r2SCAN run on orthorhombic Cd2Be2S3Se in Amm2, orthorhombic, pressurized to 2.5 GPa (remark: without LO-TO splitting) finished: highest optical phonon frequency at Γ = 547 1/cm
r2SCAN+D3(BJ) run on trigonal ZnGa2GeO6 in P-3m1, trigonal finished: softest optical mode frequency at q = 0 (negative if unstable) = 43.41 1/cm, direction-averaged lattice contribution to the thermal conductivity at 300 K = 13.91 W/mK, in-plane (⊥ c) lattice thermal conductivity at 300 K = 19.94 W/mK, average κL at 300 K (isotopically pure) = 14.21 W/mK
HISS run on tetragonal MgAuZn2 in P4/mmm, tetragonal finished: volume = 16.3 Å³ per atom
optB88-vdW run on tetragonal CaTiCu2Ge in I-4m2, tetragonal, lattice parameters set to CaTiIr2Ge values finished: theoretical energy band gap = 0.00 eV
BLYP run on tetragonal BaTiPb2O6 in P4mm, tetragonal (remark: without LO-TO splitting) finished: highest optical phonon frequency at Γ = 800 1/cm
PBEsol run on rhombohedral Sc2InTe in R3m, rhombohedral finished: volume = 24.5 Å³ per atom
PBEsol run on TiHfZr2 in P4/mmm finished: formation enthalpy = 0.08 eV per atom
r2SCAN run on rock-salt ZrC in Fm-3m, cubic finished: volume = 13.1 Å³ per atom; vs experimental value: volume = 12.98 Å³/atom (298 K, diffraction)
optB86b-vdW run on orthorhombic Sr2Cu2Al in Immm, orthorhombic (remark: doubtful: it includes the strain energy of another functional's geometry) finished: formation enthalpy = -0.18 eV per atom
PBEsol run on tetragonal LaTiAlGe2 in I-4m2, tetragonal finished: c-axis resistivity scaling figure of merit (ρ0λ) = 29.54 10⁻¹⁶ Ω m², ν_VRH = 0.266, aggregate compressional wave velocity VP = 5.173 km/s, speed of sound (shear waves, polycrystal) = 2.921 km/s, θD from elastic constants = 358.0 K
PBEsol run on MgZn2STeSe in C2 finished: volume = 24.2 Å³ per atom
PET-MAD-S 1.6 (machine-learned potential) run on rhombohedral Nb2GaAl3 in R-3m, rhombohedral finished: volume = 15.5 Å³ per atom
r2SCAN run on monoclinic LaYBiSe in Cm, monoclinic finished: volume = 30.0 Å³ per atom
vdW-DF2 run on orthorhombic SiN in Pnnm, orthorhombic finished: volume = 13.0 Å³ per atom
PBEsol run on monoclinic Pb3Zn2S2Te3 in Cm, monoclinic (remark: doubtful) finished: me* = 0.24 m₀
MACE-MPA-0 (machine-learned potential) run on orthorhombic Al2PSbO8 in Cmmm, orthorhombic finished: formation enthalpy = -2.33 eV per atom
r2SCAN run on monoclinic MnTa2O6 in C2/m, monoclinic, lattice parameters set to MnV2O6 values finished: mean NN distance = 1.856 Å, ⟨dNN⟩ (Ta site, 4-fold coordination) = 1.855 Å
r2SCAN run on orthorhombic PdAgO2 in Pmmm, orthorhombic, (001) in-plane biaxial strain of +1% finished: volume = 13.8 Å³ per atom
HSE06 run on orthorhombic BaSr3SbBr5 in Imm2, orthorhombic, (010) in-plane biaxial strain of -0.8% finished: theoretical lowest direct band-gap energy E_dir = 2.056 eV
r2SCAN run on orthorhombic Cr3Pd2 in Fmmm, orthorhombic finished: volume = 12.9 Å³ per atom
PBEsol run on tetragonal LaTaAsO in P4/nmm, tetragonal, lattice parameters set to LaTaPO values finished: N(E) within ~0.2 eV of EF = 0.445 states/eV per atom
PBEsol run on monoclinic MgCdRh2Ge in Cm, monoclinic finished: volume = 16.9 Å³ per atom
PET-OMAD-S (machine-learned potential) run on HgZnSn2As4 in I-4, on the lattice of HgZnSn2Sb4 (remark: without LO-TO splitting) finished: highest optical phonon frequency at Γ = 169 1/cm
PET-OMAD-S (machine-learned potential) run on cristobalite-type BPO4 in I-4, at 8 GPa finished: volume = 9.5 Å³ per atom; vs experimental value: BPO4 (I-4) at ambient pressure: volume = 10.38 Å³/atom (diffraction)
r2SCAN run on cubic Ta6NiPt in Pm-3, cubic (remark: doubtful: the average over energy may be far from the value at the Fermi level itself, and can even change the other way) finished: N(E) within ~0.4 eV of EF = 0.936 states/eV per atom
PBEsol+D3(BJ) run on RbCd4P2As in R-3m finished: volume = 24.0 Å³ per atom
r2SCAN run on In3GaAlP5 in Cm, at 2 GPa finished: a = 13.33 Å, length of lattice vector b = 4.007 Å, c = 9.841 Å, density = 4.327 g cm⁻³, mean NN distance = 2.401 Å, distance from phosphorus to the closest atom in its first coordination shell = 2.342 Å
GAM run on monoclinic Ba2SrMg2Sb4 in C2/m, monoclinic finished: formation enthalpy = -0.47 eV per atom
GFN1-xTB (tight binding) run on Ti3C2N in P-3m1, +1.6% uniaxial strain along [1-100] (remark: without LO-TO splitting) finished: highest optical phonon frequency at Γ = 554 1/cm
SCAN run on orthorhombic Ba4SeTe3 in Cmmm, orthorhombic (remark: doubtful) finished: me* = 0.38 m₀
WC run on Ge2Si in P3m1 finished: theoretical lowest direct band-gap energy E_dir = 0.644 eV
HSE06 run on KLi2F3 in Immm, +1.6% biaxial strain in the (010) plane, other dimensions held finished: theoretical energy band gap = 9.15 eV